Calculated properties

| Crystal | Space group | Method | Average volume per atom [Å³ per atom] | measured |
|---|---|---|---|---|
| TaNbN2Cl2 | P2_1/m | r2SCAN+rVV10 | 17.4 | - |
| KBr2F | Pmc21 | r2SCAN meta-GGA | 28.3 | - |
| Lu2ZrO5 | I-4m2 | r2SCAN meta-GGA | 13.1 | - |
| antimony monoiodide | Pnma | vdW-DF-cx | 37.5 | - |
| Y2ScIrC4 | Immm | r2SCAN meta-GGA | 13.2 | - |
| In2Sb | I4/mmm | DFT-LDA | 26.4 | - |
| AlCrTe2 | I-42d | r2SCAN+rVV10 | 29.8 | - |
| CsSn2Br5 | Ima2 | r2SCAN+rVV10 | 34.0 | CsSn2Br5 (I4/mcm): volume 34.36 Å³/atom (diffraction) |
| Cs2Pb2O3 | R-3m | HSE06 hybrid DFT | 27.8 | - |
| YCuSi | P6_3/mmc | r2SCAN meta-GGA | 18.6 | volume 18.49 Å³/atom (diffraction) |
| barium tellurite | R3m | r2SCAN+rVV10 | 17.0 | BaTeO3 (P21/m): volume 18.76 Å³/atom (diffraction) |
| LaNi4Si | Cmmm | r2SCAN meta-GGA | 14.1 | - |